Simulation summary

- ordered ZnS0.5Se0.5 (space group #156), +0.75% biaxial strain in the (0001) plane: PBEsol+D3 hole effective mass (harmonic mean over directions) 0.336 m₀
- AuAg2PdIn (space group R3m): SevenNet-l3i5 (machine-learned potential) elastic modulus C44 26.76 GPa, Poisson's ratio from the Hill-averaged bulk and shear moduli 0.412, longitudinal sound speed in the polycrystalline material 3.222 km s⁻¹, transverse sound velocity vt of the polycrystalline aggregate 1.246 km s⁻¹, Debye temperature from elastic constants 158.9 K
- TiTaSi4 (space group #11), P21/m order with 33% unlike pairs: PET-OMat-S (machine-learned potential) total energy minus that of the P21/m configuration in which 67% of pairs are unlike -0.855 meV per atom
- Y4O3S3 (space group #10): DFT (r2SCAN) theoretical E_gap 1.17 eV
- YSc2In3N6 (space group P3m1): PET-MAD-S 1.6 (machine-learned potential) (remark: without LO-TO splitting) highest Γ-point phonon frequency 629 cm⁻¹
- MnPTe3 (space group #12): DFT (LDA) (remark: doubtful: it includes the strain energy of another functional's geometry) ΔEf 0.07 eV/atom
- Ga2InAsSb2 (space group I-4m2), +4.5% shear strain between [001] and [110]: DFT (PBEsol) density of states within about 0.2 eV of the Fermi energy 0.385 states/eV per atom, τ 0.884 GPa
- Cu2CoSe3 (space group #187): PBE+rVV10L density of states within about 0.4 eV of the Fermi energy 0.601 states/eV per atom, spin polarization P close to the Fermi level -31.49 %, highest spin magnetic moment among all atomic sites 1.673 μB
- Li8VO6 (space group #148), +2.25% biaxial strain in the (0001) plane, other dimensions held: DFT (PBE) highest spin magnetic moment among all atomic sites 1.076 μB
- indium monosulfide (InS) (space group #187), on the lattice of InSe: r²SCAN+D4 theoretical E_gap 0.75 eV; vs measured: unstrained InS (orthorhombic, Pnnm): band gap 2.11 eV (single crystal, 10 K, optical absorption)
- TeMoO6 (space group #123), at 7.5 GPa: PET-OMat-S (machine-learned potential) volume 13.4 Å³ per atom
- PtCuSn2 (space group #164): DFT (PBE) Debye temperature from elastic constants 219.2 K
- CuBiNF (space group #156): GW (G₀W₀@PBE) theoretical E_gap 0.57 eV
- half-Heusler LuNiSb (space group #216): DFT (r2SCAN) effective mass of electrons 0.69 m₀
- BiNiO3 (space group R3c): SevenNet-l3i5 (machine-learned potential) (remark: doubtful: it relaxed to a cell whose proportions differ from the given one's by over 8%) volume 12.8 Å³ per atom
- Ag2PdH2 (space group #139): DFT (PBEsol) volume 10.9 Å³ per atom